Computed values

With DFT (LDA), we obtain for Co5Pt6 (Immm) a net magnetic moment μ of 1.00 μ_B/atom.
Measurements on unstrained CoPd3 (phase not stated) find a saturation moment per atom of 0.84 μB. Calculations on CoPd3 (Pmmn) (on the lattice of CoNi3) with DFT-PBEsol yield a net magnetic moment μ of 0.73 μ_B/atom.
Calculations on AuNi (R-3m) with AM05 yield a net magnetic moment μ of 0.21 μ_B/atom.
Calculations on Co2Fe3Ga3 (R3m) (at 3 GPa) with DFT-PBEsol yield a net magnetic moment μ of 0.62 μ_B/atom.
When unstrained CoPt (P4/mmm) is measured, the net moment is 1.2 μB/atom. With DFT (LDA), we obtain for L10 CoPt (+3% biaxial strain in the (001) plane) a net magnetic moment μ of 1.10 μ_B/atom.
With DFT-r2SCAN, we obtain for WCo4Ir4 (Cm) a net magnetic moment μ of 0.87 μ_B/atom.
With DFT (LDA), we obtain for Co4GeSi (Pmn2_1) a net magnetic moment μ of 0.16 μ_B/atom.
With DFT-r2SCAN, we obtain for AsNpS (P4/nmm) (+1.5% biaxial strain in the (001) plane) a net magnetic moment μ of 1.27 μ_B/atom.
Calculations on HfMnPt2 (P4/mmm) with MS2 yield a net magnetic moment μ of 0.74 μ_B/atom.
Calculations on Ni3Rh2 (Immm) with DFT-PBEsol (remark: doubtful) yield a net magnetic moment μ of 0.14 μ_B/atom.
With PBEsol+SOC, we obtain for VCd3 (Pm-3m) (-1.5% uniaxial strain along [110], other dimensions held) (remark: not the ground state; doubtful: the run may have ended in a false, metastable or unconverged electronic or spin state) a net magnetic moment μ of 0.32 μ_B/atom.
With DFT-PBEsol, we obtain for Fe5Pt2Rh (I4/mmm) (-1% biaxial strain in the (001) plane) a net magnetic moment μ of 1.73 μ_B/atom.
With MVS, we obtain for Co4Si (I4/m) (spins alternating (001) planes) a net magnetic moment μ of 0.00 μ_B/atom.
With DFT-PBEsol, we obtain for Co3Cr2Sn2 (R3m) (-1% biaxial strain in the (0001) plane) a net magnetic moment μ of 0.72 μ_B/atom.
With MGGAC, we obtain for CrCs4Te4 (I-42m) a net magnetic moment μ of 0.22 μ_B/atom.
Calculations on O'3-NaNiO2 (C2/m) (+1.5% biaxial strain in the (001) plane, other dimensions held) with DFT (LDA) yield a net magnetic moment μ of 0.25 μ_B/atom.